First-principles data

[r2SCAN+D3(BJ)] γ-indium monoselenide in R3m, No. 160, two-dimensional structure, 1 ML: electron affinity χ = 4.21 eV [measured: InSe (layered, R3m): electron affinity 4.45 eV (few layers)]
[r2SCAN] ThOS in P4/nmm, (100) surface, 9.8 Å film: electron affinity χ = 2.79 eV